Mg2Ti2Zr (space group #139) by DFT (PBEsol) -> V/N 19.8 Å^3/atom
Ti2IrSi2 (space group #71) by HSE06 hybrid DFT -> V/N 14.6 Å^3/atom
CaIn2PbBr6 (space group #146) by SevenNet-0 (machine-learned potential) -> lowest q = 0 optical phonon frequency ν_opt (minus sign if imaginary) 25.35 cm^-1
Ag3AsS4 (space group #121) by HSE06 hybrid DFT -> electron effective mass 0.20 m₀
ZnMoO4 (space group #88), pressurized to 12 GPa by DFT-LDA -> lowest q = 0 optical phonon frequency ν_opt (minus sign if imaginary) 31.08 cm^-1
BAlAs2 (space group #25), (001) biaxial strain, ε = -1.5% by HSE06 hybrid DFT (remark: without LO-TO splitting) -> maximum zone-center phonon frequency (no LO-TO splitting) 652 cm^-1
Ga2AlN3 (space group P3m1), +2% uniaxial strain along [0001] by GLLB-SC -> calculated bandgap energy 3.59 eV; vs measured: Ga2AlN3 (alloy, P63mc): band gap 4.09 eV (film, photoluminescence peak)
zinc blende BeSe by DFT (PBEsol) -> calculated bandgap energy 2.47 eV; vs measured: band gap 4.2 eV
K2Cd2F4BrCl (space group #107) by HSE06 hybrid DFT -> calculated E_g^dir 4.578 eV
Sr2Cr3As2O2 (space group #119), (001) biaxial strain, ε = -2% by DFT (PBEsol) -> V/N 15.9 Å^3/atom
InAl3P2Sb2 (space group #115), with the lattice vectors of InGa3P2Sb2 by AM05 -> calculated E_g^dir 1.061 eV
N2SeS2O2 (space group #15), pressurized to 0.5 GPa by r2SCAN+D3(BJ) -> V/N 17.1 Å^3/atom
Sr2NiCuAs2 (space group #187), with the lattice vectors of Sr2NiCuP2 by r2SCAN meta-GGA -> phonon-limited basal-plane resistivity at room temperature 12.18 μΩ·cm, electron-phonon mass enhancement parameter λ 0.192, electronic MFP λ_e (T = 300 K) 13.10 nm
CaMgZnAl (space group F-43m) by HSE06 hybrid DFT -> DOS within ~0.2 eV of E_F 0.279 states/eV per atom, average v_F 10.18 10⁵ m/s, arithmetic mean of the Voigt and Reuss shear moduli 27.42 GPa, Young's modulus (Voigt–Reuss–Hill average) 67.87 GPa, C11 61.88 GPa, C12 33.78 GPa
ZnCd3Hg2Se4Te2 (space group Cm) by r2SCAN meta-GGA -> average distance from Cd to its 4 nearest neighbors 2.693 Å, average distance from Zn to its 4 nearest neighbors 2.584 Å
KRbMg2Ag2Te4 (space group C222) by DFT (PBEsol) -> transverse sound velocity v_t of the polycrystalline aggregate 1.422 km s⁻¹, Θ_D (elastic) 152.1 K
SrCaNb2N2O4 (space group #107) by MS1 -> formation energy from the elements -2.37 eV/atom
ordered Bi2Se0.5Te2.5 (space group #166) by DD-r2SCANH -> calculated bandgap energy 0.70 eV
In2S3 (space group Imm2), +2% uniaxial strain along [100], other dimensions held by r2SCAN meta-GGA -> calculated bandgap energy 1.25 eV; vs measured: unstrained In2S3 (I41/amd): band gap 2.12 eV (powder, optical characterisation)
TlIn3H4O4 (space group #1) by rVV10 -> lowest q = 0 optical phonon frequency ν_opt (minus sign if imaginary) 36.21 cm^-1
C3IN (space group #11), pressurized to 3 GPa by DFT-LDA -> lowest q = 0 optical phonon frequency ν_opt (minus sign if imaginary) 50.68 cm^-1
Mo4Rh3Pt (space group #35) by optB86b-vdW -> DOS within ~0.2 eV of E_F 0.642 states/eV per atom
YCuSn (space group #186) by optB86b-vdW -> formation energy from the elements -0.67 eV/atom
NbMn4Pb (space group #216) by r2SCAN meta-GGA -> DOS within ~0.2 eV of E_F 0.470 states/eV per atom, spin polarization near the Fermi level -82.33 %, largest local magnetic moment (spin contribution) 3.805 μ_B
VIrRh (space group #194) by PBEsol+SOC -> DOS within ~0.2 eV of E_F 0.885 states/eV per atom
KRb3Pt2H4 (space group #115), [100] axis strained by -2.4%, remaining dimensions unchanged by HSE06 hybrid DFT -> calculated bandgap energy 2.83 eV
PdCoO2 delafossite, (10-10) biaxial strain, ε = -0.8% by optB88-vdW -> DOS within ~0.2 eV of E_F 0.168 states/eV per atom, average v_F 5.129 10⁵ m/s, elastic strain energy 1.941 meV per atom, mean in-plane stress (negative in compression) -3.740 GPa
Cu2MnGeSe3Te (space group Cm) by r2SCAN meta-GGA (remark: without LO-TO splitting) -> maximum zone-center phonon frequency (no LO-TO splitting) 250 cm^-1
Tl4H4TeSe3 (space group #1) by rVV10 -> arithmetic mean of the Voigt and Reuss shear moduli 6.42 GPa, Young's modulus (Voigt–Reuss–Hill average) 16.14 GPa, E_mix (ref. TlHSe and TlHTe, both P-1) 2.727 meV per atom, Hill-averaged Poisson ratio 0.256, longitudinal wave speed c_L in a polycrystal 1.801 km s⁻¹, transverse sound velocity v_t of the polycrystalline aggregate 1.032 km s⁻¹
K2SrSnTe4 (space group #121), uniaxial strain ∥ [100]: -0.75% by HISS+SOC -> calculated bandgap energy 1.85 eV
LiSrP (space group #129) by DFT-LDA -> hole eff. mass (directional harmonic avg.) 0.264 m₀, arithmetic mean of the Voigt and Reuss shear moduli 36.74 GPa, Young's modulus (Voigt–Reuss–Hill average) 89.58 GPa, C11 111.5 GPa, C12 21.04 GPa
hexagonal Pd2Ge, (0001) biaxial strain, ε = +2% by DFT (PBEsol) -> V/N 14.7 Å^3/atom